Calculated properties

Q: What does PET-OMAD-S (machine-learned potential) give for Sc₆AlSn (P4/mmm)?
A: The lowest optical phonon at the zone centre (negative if imaginary) is 109.9 cm⁻¹.

Q: What does PET-OMat-S (machine-learned potential) give for FeIn3 (P42/mnm) (on the lattice of RuIn3)?
A: The lowest optical phonon at the zone centre (negative if imaginary) is 35.56 cm⁻¹.

Q: What does SevenNet-l3i5 (machine-learned potential) give for Nb₄C₂PS (P-6m2)?
A: The volume is 14 Å³/atom.

Q: What does DFT-r2SCAN give for red copper oxide (Pn-3m) (+1% biaxial strain in the (110) plane)?
A: The energy relative to the unstrained cell is 0.325 meV/atom and the mean in-plane stress, positive in tension is 0.418 GPa.

Q: What does DFT-r2SCAN give for HfZrCo₂As₂ (P-4m2)?
A: The volume is 16 Å³/atom.

Q: What does DFT-PBEsol give for MoIr₃ (P6₃/mmc) (remark: without LO-TO splitting)?
A: The top optical phonon is 223 cm-1.

Task: estimate the LAK result for LaMnFeGe₂ (I-4m2) (on the lattice of LaMnFeSi2).
Answer: calculated band gap 0.0 eV

Q: What does PET-OMAD-S (machine-learned potential) give for In₂AsSb (P-4m2) (remark: without LO-TO splitting)?
A: The top optical phonon is 198 cm-1.

Q: What does MACE-MPA-0 (machine-learned potential) give for TlAsTe₂ (R3m)?
A: The shear modulus (Hill average) is 12.90 GPa, the Young's modulus (Hill average) is 33.52 GPa, the elastic constant C11 is 46.16 GPa, the elastic constant C12 is 19.31 GPa, the elastic constant C13 is 20.55 GPa and the elastic constant C33 is 38.42 GPa.

Experimentally, SnSe (Fm-3m) has a volume of 27.27 Å³/atom (diffraction).
Q: What does DFT-r2SCAN give for SnSe (I4/m)?
A: The volume is 34 Å³/atom.

In experiments on unstrained Ta2O5 (orthorhombic), the band gap is 4.1 eV.
Task: estimate the vdW-DF-cx result for Ta2O5 (Pmmn) (+1.5% uniaxial strain along [010]).
Answer: calculated band gap 2.3 eV

Task: estimate the DFT-PBEsol result for AuCu2VSe4 (P-42m).
Answer: volume 23 Å³/atom